We ran PET-OMAD-S (machine-learned potential) on CdAgSb [F-43m] and found that its bulk elastic modulus is 68 GPa. In experiments on V3Si (Pm-3n), the volume is 13.24 Å³/atom (diffraction). We ran PET-OMAD-S (machine-learned potential) on A15 V3Si [Pm-3n] and found that its atomic volume is 13 Å^3/atom. We ran PBEsol on B<sub>3</sub>N<sub>2</sub>P [I-4m2] and found that its softest optical mode frequency at q = 0 (negative if unstable) is 349.9 cm^-1, its mean clamped-ion dielectric constant is 7.953 and its long-wavelength index of refraction (isotropic average) is 2.820. We ran rigid-ion Morse (force field) on titanium orthosilicate [F-43m] and found that its G<sub>H</sub> is 34.39 GPa, its VRH Young's modulus is 93.30 GPa, its Poisson's ratio (Voigt–Reuss–Hill average) is 0.357, its polycrystalline longitudinal sound velocity is 8.931 km s⁻¹, its transverse wave speed c<sub>T</sub> in a polycrystalline solid is 4.216 km s⁻¹ and its elastic-constant Debye temperature T<sub>D</sub> is 520.2 K. When stannite Cu<sub>2</sub>CdGeTe<sub>4</sub> (at the lattice parameters of Cu<sub>2</sub>CdSnTe<sub>4</sub>) is calculated with r2SCAN, the mean NN distance is 2.662 Å and the avg. NN distance at the Ge site (4 neighbors) is 2.684 Å. Experimentally, CdTe (zincblende, F-43m) at ambient pressure has a bulk modulus of 42.5 GPa (ultrasonic). We ran PBEsol on zinc-blende CdTe [F-43m] (at 3 GPa) and found that its bulk elastic modulus is 55 GPa. When NaLi<sub>2</sub>Y<sub>3</sub>S<sub>6</sub> [C2/m] is calculated with PBEsol, the average distance between Na and its 6 nearest neighbours is 2.791 Å and the average distance between Li and its 6 nearest neighbours is 2.745 Å. We ran r2SCAN on alpha-zirconium [P6<sub>3</sub>/mmc] and found that its density of states N(E) averaged over approximately E<sub>F</sub> ± 0.2 eV is 0.828 states/eV per atom and its mean Fermi speed is 3.821 10⁵ m/s. We ran PBE on TaSiGe<sub>2</sub> [R-3m] and found that its density of states N(E) averaged over approximately E<sub>F</sub> ± 0.2 eV is 0.427 states/eV per atom and its mean Fermi speed is 5.957 10⁵ m/s. When wurtzite Si<sub>0.5</sub>Ge<sub>0.5</sub> is calculated with PBE, the atomic volume is 22 Å^3/atom. In experiments on ZnS (F-43m), the band gap is 3.6 eV (sphalerite, at Γ). We ran GW (G0W0 from PBE) on zinc-blende ZnS [F-43m] and found that its calculated electronic band gap is 3.4 eV. We ran PET-OMAD-S (machine-learned potential) on ZrCoAs [F-43m] and found that its bulk elastic modulus is 150 GPa. Experimentally, AlCu (C2/m) has a volume of 14.03 Å³/atom (diffraction). We ran PET-OMAD-S (machine-learned potential) on AlCu [P6<sub>3</sub>/mmc] and found that its atomic volume is 15 Å^3/atom. When Rb<sub>6</sub>Te<sub>2</sub>Se [Immm] is calculated with PET-OMAD-S (machine-learned potential), the E<sub>form</sub> is -1.0 eV/atom. When ScSe (Fm-3m) is measured, the volume is 20.09 Å³/atom (diffraction). When scandium monoselenide [P6<sub>3</sub>/mmc] is calculated with PW91, the atomic volume is 21 Å^3/atom. We ran PBEsol on KCdBi [P4/nmm] (remark: without LO-TO splitting) and found that its highest phonon wavenumber at q = 0 (without LO–TO splitting) is 131 cm^-1.